Cd3LaSe5Tl (P3m1, #156) / r²SCAN+rVV10 / electron density-of-states effective mass 0.20 m₀ / electron effective mass in the lightest direction 0.19 m₀ / electron effective mass in the heaviest direction 0.25 m₀ / vertical energy gap from the conduction band edge to the next band up 0.78 eV / m*_DOS,h 2.14 m₀ / hole effective mass in the lightest direction 0.54 m₀
Re2BeSi (P4mm) / linear response in PBEsol / λep 0.19
O4SZn (Cmcm, #63) / r²SCAN+rVV10 / density 4.11 g/cc / energy of cohesion 4.31 eV per atom; vs experiment: O4SZn (Pnma): cohesive energy = 2389 kJ/mol (atomisation enthalpy at 298 K); O4SZn (orthorhombic, Pnma): density = 3.8 g/cm³ (298 K)
F6SbTl (R-3, #148) / r²SCAN, of the electrons alone, at long wavelengths / RI 1.555 / refractive index anisotropy (Δn) 0.022
As4Cu2Sr (I4/mmm, #139) / r²SCAN / V/N 22.0 Å3/atom
BeB2O4 (R-3) / r²SCAN / density 3.16 g/cc / E_hull (compound itself excluded from the hull) -25 meV per atom / energy of cohesion 6.64 eV per atom
H3KNa2 (C2/m, #12) / the Bethe-Salpeter equation (on r²SCAN's bands) / S1 exciton binding energy (BSE) 0.975 eV / splitting between the lowest singlet and the lowest bright exciton 193 meV / total oscillator strength density of the lowest-lying bright exciton 4.88 per nm³ / lowest bright exciton oscillator strength for optimally polarised light 14.6 per nm³ / E(S1) − E(T1) 431.8 meV
NaHoTi2O6 (Pm) / r²SCAN / low-frequency dielectric constant 96.0
In5LiTe8 (P-42m, #111) / HSE06 / calculated Eg^dir 1.38 eV / calculated band gap including spin-orbit coupling 1.12 eV
ClGaS (Pmn21, #31) / vdW-DF3-opt2 / total magnetic moment per atom 0.00 μB/atom
LaPO4 (I-42m) / r²SCAN / V/N 13.7 Å3/atom; vs experiment: LaPO4 (P21/c): volume = 12.79 Å³/atom (diffraction)
BeGeNb2 (P21/m, #11) / isotropic Eliashberg theory in r²SCAN / r2SCAN superconducting transition temperature from isotropic Eliashberg theory 0.0 K
AsOYZn (P4/nmm, #129), carriers: electrons / a calculation of masses (PBEsol's bands fitted to HSE06's, with spin-orbit coupling) / smallest principal electron effective mass (HSE06) 0.35 m₀ / maximum eigenvalue of the electron effective mass tensor at the HSE06 level 1.24 m₀ / m*_DOS,e (HSE06) 0.50 m₀ / assured DOS mass md* for electrons from HSE06 0.41 m₀ / HSE06 conduction-band complexity factor 1.1 / assured HSE06 conduction-band complexity factor 1.1
SmOCl (R-3m) / r²SCAN+rVV10 / enthalpy of formation -3.45 eV per atom; vs experiment: SmOCl (P4/nmm): formation enthalpy = -992 kJ/mol (298 K)
BaTaS3 (P63/mmc) / vdW-DF3-opt2 / total magnetic moment per atom 0.00 μB/atom
F3In (R-3c, #167) / r²SCAN / enthalpy of formation -2.80 eV per atom; vs experiment: formation enthalpy = -1189 kJ/mol, or -3.081 eV/atom
CsZnScS3 (Cmcm) / r²SCAN+rVV10 / density 3.82 g/cc / E_hull (compound itself excluded from the hull) -18 meV per atom / energy of cohesion 4.35 eV per atom
Na2NiSe2 (Cmc21, #36) / r²SCAN / enthalpy of formation -0.88 eV per atom
In2MgTe4 (I-42m, #121) / r²SCAN+rVV10 / V/N 35.1 Å3/atom
Br3Ca2InS2 (C2/m, #12) / r²SCAN / V/N 31.2 Å3/atom
Rb2Zn3Te2Se2 (C2) / HSE06 / enthalpy of formation -0.91 eV per atom
NbO6Re (I4mm, #107) / HSE06 / calculated Eg^dir 1.45 eV
AuPt (R-3m, #166) / r²SCAN / total magnetic moment per atom 0.00 μB/atom
LiPSn (R3m, #160) / r²SCAN / calculated energy band gap 0.70 eV